First-principles data

According to PET-OMat-S (machine-learned potential), RbIr₃O₆ (C2/m) (remark: without LO-TO splitting) has an ω_max(Γ) of 552 cm-1.

According to SevenNet-0 (machine-learned potential), PdAuSn₆ (R3̄) (remark: without LO-TO splitting) has an ω_max(Γ) of 152 cm-1.

At the GGA-PBEsol level, AgCd₂GaS₄ (Pm) (remark: without LO-TO splitting) shows an ω_max(Γ) of 361 cm-1.

According to DFT-LDA, α-As ((0001) biaxial strain, ε = +1.2%) (remark: without LO-TO splitting) has an ω_max(Γ) of 230 cm-1. When unstrained As (R-3m) is measured, the highest zone-centre phonon is 255.7 cm⁻¹ (single crystal, Raman scattering at room temperature).

At the GGA-PBEsol level, Al₅N₄As (R3̄m) (remark: without LO-TO splitting) shows an ω_max(Γ) of 802 cm-1.

At the MACE-MPA-0 (machine-learned potential) level, TiNb₄ (I4/m) (remark: without LO-TO splitting) shows an ω_max(Γ) of 186 cm-1.

According to PET-MAD-S 1.6 (machine-learned potential), Hf3CdC2 (P63/mmc) (remark: without LO-TO splitting) has an ω_max(Γ) of 584 cm-1.

According to SevenNet-l3i5 (machine-learned potential), MnCo8 (I4/mmm) (remark: without LO-TO splitting) has an ω_max(Γ) of 245 cm-1.

According to SevenNet-0 (machine-learned potential), LiCe₂OsO₆ (P2₁/c) (remark: without LO-TO splitting) has an ω_max(Γ) of 536 cm-1.

At the MACE-MPA-0 (machine-learned potential) level, FeRh₄ZnIn₂ (P4/mmm) (remark: without LO-TO splitting) shows an ω_max(Γ) of 218 cm-1.

According to PET-MAD-S 1.6 (machine-learned potential), ordered Cd₀.₂Hg₀.₈Se₀.₄Te₀.₆ (C2/m) (remark: without LO-TO splitting) has an ω_max(Γ) of 131 cm-1.

According to PET-OMat-S (machine-learned potential), Fe₂CoPt₃Ni₂ (R3m) (remark: without LO-TO splitting) has an ω_max(Γ) of 273 cm-1.

At the PET-OMat-S (machine-learned potential) level, Pt₃Ni₇ (Amm2) (remark: without LO-TO splitting) shows an ω_max(Γ) of 260 cm-1.

According to PET-OMat-S (machine-learned potential), La₂Pd₄CuGa₃ (P4̄m2) (remark: without LO-TO splitting) has an ω_max(Γ) of 215 cm-1.

According to DFT-LDA, Pt₄PdNi₅ (P4/mmm) (remark: without LO-TO splitting) has an ω_max(Γ) of 261 cm-1.

At the HSE level, CaCrBr₆ (R3̄) (remark: without LO-TO splitting) shows an ω_max(Γ) of 245 cm-1.

According to SevenNet-0 (machine-learned potential), Ta₄Nb₅ (P3̄m1) (remark: without LO-TO splitting) has an ω_max(Γ) of 136 cm-1.

According to GGA-PBEsol, ordered Zr₀.₅Ti₀.₅NiSi (P4̄m2) (remark: without LO-TO splitting) has an ω_max(Γ) of 383 cm-1.

According to r²SCAN, LuZrSbO6 (P312) (remark: without LO-TO splitting) has an ω_max(Γ) of 673 cm-1.

At the SevenNet-l3i5 (machine-learned potential) level, HfSn₃S₆Se₂ (C2) (remark: without LO-TO splitting) shows an ω_max(Γ) of 299 cm-1.

At the MACE-MPA-0 (machine-learned potential) level, Ba2ScBiSn2O9 (Cmmm) (remark: without LO-TO splitting) shows an ω_max(Γ) of 707 cm-1.

According to MACE-MPA-0 (machine-learned potential), Zr2NbNi4Si4 (Imm2) (remark: without LO-TO splitting) has an ω_max(Γ) of 377 cm-1.

According to PET-OMat-S (machine-learned potential), UCo5Si3 (P4/mmm) (remark: without LO-TO splitting) has an ω_max(Γ) of 427 cm-1.

At the GGA-PBEsol level, Fe₂S₃ (P3̄1c) (remark: without LO-TO splitting) shows an ω_max(Γ) of 398 cm-1.

At the PET-OMat-S (machine-learned potential) level, ordered Cs₂AuSb₀.₅P₀.₅ (Amm2) (remark: without LO-TO splitting) shows an ω_max(Γ) of 286 cm-1.

According to PET-OMAD-S (machine-learned potential), Bi2GeTe4 (I-4m2) (remark: without LO-TO splitting) has an ω_max(Γ) of 110 cm-1. As measured, Bi2GeTe4 (R-3m) has a highest zone-centre phonon of 152 cm⁻¹ (single crystal, 300 K, Raman scattering).

According to MACE-MPA-0 (machine-learned potential), ordered Mg₀.₂Hg₀.₈S₀.₆Se₀.₄ (R3m) (remark: without LO-TO splitting) has an ω_max(Γ) of 311 cm-1.

At the SevenNet-0 (machine-learned potential) level, CrVHfN3 (P3m1) (remark: without LO-TO splitting) shows an ω_max(Γ) of 584 cm-1.

According to DFT-LDA, KBaBi (F4̄3m) (remark: without LO-TO splitting) has an ω_max(Γ) of 112 cm-1.

According to PET-OMat-S (machine-learned potential), MnCu4In3 (P3m1) (remark: without LO-TO splitting) has an ω_max(Γ) of 226 cm-1.

At the GGA-PBEsol level, Ba3CaTi4O10 (I4/mmm) (remark: without LO-TO splitting) shows an ω_max(Γ) of 691 cm-1.

According to SOGGA, PbCdSe₂ (I4̄2d) (remark: without LO-TO splitting) has an ω_max(Γ) of 175 cm-1.